lithium magnesium cadmium antimonide (Li3MgCd2Sb3) in Imm2
functional: r2SCAN
electron band mass: 0.13 mₑ

NaCaIBr2 in C2/m
functional: r2SCAN+rVV10
electron band mass: 0.80 mₑ

CdSiTeO6 in P312
functional: r2SCAN
electron band mass: 0.34 mₑ

Ca5Sb2O2 in Pbam
functional: r2SCAN, without spin-orbit coupling
electron band mass: 0.38 mₑ

thallium indium chloride (TlIn2Cl3) in Cmcm
functional: r2SCAN
electron band mass: 0.30 mₑ

sodium thallium vanadium oxide (NaTl2VO4) in Imm2
functional: r2SCAN
electron band mass: 1.11 mₑ

InTe in R-3m
functional: r2SCAN
electron band mass: 0.16 mₑ
experiment: InTe (tetragonal, I4/mcm): electron mass 0.09 m_e

SnGeO3 in R-3
functional: r2SCAN
electron band mass: 0.99 mₑ

wurtzite InP in P63mc
functional: r2SCAN
electron band mass: 0.10 mₑ
experiment: InP (P63mc): electron mass 0.093 m_e (nanostructure, in the basal plane, magneto-photoluminescence up to 29 T)

CdAs2 in I4122
functional: r2SCAN+D4
electron band mass: 0.22 mₑ
experiment: electron mass 0.2 m_e

α-BeBr2
functional: r2SCAN+rVV10
electron band mass: 0.55 mₑ

Hg4As2BrCl in Pmma
functional: r2SCAN+D4
electron band mass: 0.11 mₑ

rubidium gold telluride (RbAuTe) in Pmma
functional: r2SCAN+rVV10
electron band mass: 0.41 mₑ

ZnSc2S4 thiospinel
functional: r2SCAN
electron band mass: 0.32 mₑ

bismuth indium bromide (BiInBr6) in R-3
functional: r2SCAN+rVV10
electron band mass: 1.08 mₑ

Rb2ZrO3 in Cmcm
functional: r2SCAN
electron band mass: 0.48 mₑ

ilmenite-type MgSnO3 in R-3
functional: r2SCAN
electron band mass: 0.33 mₑ

cesium thallium iodide (CsTlI3) in R-3
functional: r2SCAN+rVV10
electron band mass: 0.26 mₑ

InOI in Pca21
functional: r2SCAN
electron band mass: 0.30 mₑ

Ba4SnS5 in I4/mmm
functional: r2SCAN
electron band mass: 0.26 mₑ

CdZnSi2As4 in P2221
functional: r2SCAN
electron band mass: 0.10 mₑ

bismuth magnesium bromide (BiMg3Br3) in Pm-3m
functional: r2SCAN+rVV10
electron band mass: 0.28 mₑ

NaCrTiS4 in Pm
functional: r2SCAN+rVV10
electron band mass: 0.73 mₑ

LaGaTeO6 in P312
functional: r2SCAN
electron band mass: 0.62 mₑ

wurtzite ZnO in P63mc
functional: r2SCAN
electron band mass: 0.20 mₑ
experiment: electron mass 0.24 m_e (wurtzite)

Li4MgP2 in R3m
functional: r2SCAN
electron band mass: 0.40 mₑ

BaHfSeS2 in Pnma
functional: r2SCAN
electron band mass: 0.36 mₑ

rhombohedral BiI3
functional: r2SCAN
electron band mass: 0.74 mₑ

HfSeS2 in P-1
functional: r2SCAN
electron band mass: 0.23 mₑ

SiSbH in Cmc21
functional: r2SCAN
electron band mass: 0.28 mₑ

rock-salt BaS in Fm-3m
functional: r2SCAN
electron band mass: 0.45 mₑ

SrMg2As2 in P-3m1
functional: HSE06 with spin-orbit coupling where it matters
electron band mass: 0.36 mₑ